| Formula | Symmetry | Method | Volume [Å3/atom] | expt. |
|---|---|---|---|---|
| orthorhombic YNiGa$_{2}$ | Cmcm | r2SCAN | 17.8 | volume 17.18 Å³/atom (diffraction) |
| orthorhombic LiCaSb | Pnma | HSE06+D3 | 22.6 | - |
| orthorhombic MgSiN$_{2}$ | Pna2$_{1}$ | r2SCAN+rVV10 | 10.6 | - |
| monoclinic Li$_{2}$SnF$_{4}$ | C2/m | r2SCAN | 12.4 | - |
| half-Heusler LiMgBi | F$\bar{4}$3m | r2SCAN | 25.8 | - |
| CuMg2TaO5 | P1 | r2SCAN | 11.3 | - |
| Ti2W4Tc | R-3m | r2SCAN | 15.6 | - |
| orthorhombic Na$_{3}$YBi$_{2}$ | Pmn2$_{1}$ | r2SCAN+rVV10 | 29.2 | - |
| tetragonal SrPd$_{2}$Zn$_{2}$ | I4/mmm | PBEsol | 19.4 | - |
| tetragonal PdP$_{4}$S$_{4}$ | P4$_{2}$/n | r2SCAN+rVV10 | 20.3 | - |
| hexagonal Y$_{2}$Os$_{2}$I | P$\bar{6}$m2 | r2SCAN+rVV10 | 26.3 | - |
| cubic Li$_{2}$InGa | F$\bar{4}$3m | r2SCAN | 17.3 | - |